Formula; Symmetry; Method; Volume at 300 K from a machine-learned potential including vibrational effects [Å³ per atom]; experiment
Y₂Zn₁₇; R-3m, no. 166; a learned potential, at 300 K with vibrations, on a structure that the potential relaxed and DFT didn't; 16.08; volume = 16.07 Å³/atom (diffraction)
Zr₃Nb₂Sn₄; P6₃/mcm, no. 193; a learned potential, at 300 K with vibrations, on a structure that the potential relaxed and DFT didn't; 20.77; -
GdNi₄B₄; P4₂/n, no. 86; a learned potential, at 300 K with vibrations, on a structure that the potential relaxed and DFT didn't; 10.56; -
MoMn₂B; Cmcm, no. 63; a learned potential, at 300 K with vibrations, on a structure that the potential relaxed and DFT didn't; 10.66; -
Zr5CuPb3; P63/mcm; a learned potential, at 300 K with vibrations, on a structure that the potential relaxed and DFT didn't; 21.46; -
ScCoB4; Pbam; a learned potential, at 300 K with vibrations, on a structure that the potential relaxed and DFT didn't; 8.66; -
Ba₂Mg₁₇; R-3m, no. 166; a learned potential, at 300 K with vibrations, on a structure that the potential relaxed and DFT didn't; 26.93; -
Dy₂Hg₂Sn; P4/mbm, no. 127; a learned potential, at 300 K with vibrations, on a structure that the potential relaxed and DFT didn't; 25.13; -
La₄Te₃; I-43d, no. 220; a learned potential, at 300 K with vibrations, on a structure that the potential relaxed and DFT didn't; 31.14; -
La₃Au₃Sb₄; I-43d, no. 220; a learned potential, at 300 K with vibrations, on a structure that the potential relaxed and DFT didn't; 25.84; -
MgHfSi; P4/nmm, no. 129; a learned potential, at 300 K with vibrations, on a structure that the potential relaxed and DFT didn't; 18.13; -
LuY₂Tc; Pnma, no. 62; a learned potential, at 300 K with vibrations, on a structure that the potential relaxed and DFT didn't; 26.07; -
RbSr₂LuSi₂O₈; P-3, no. 147; a learned potential, at 300 K with vibrations, on a structure that the potential relaxed and DFT didn't; 14.37; -
TbPdIn; P-62m, no. 189; a learned potential, at 300 K with vibrations, on a structure that the potential relaxed and DFT didn't; 21.61; -
CaAgSb; F-43m, no. 216; a learned potential, at 300 K with vibrations, on a structure that the potential relaxed and DFT didn't; 25.90; CaAgSb (Pnma): volume = 24.75 Å³/atom (diffraction)
La₇Lu; Fm-3m, no. 225; a learned potential, at 300 K with vibrations, on a structure that the potential relaxed and DFT didn't; 36.04; -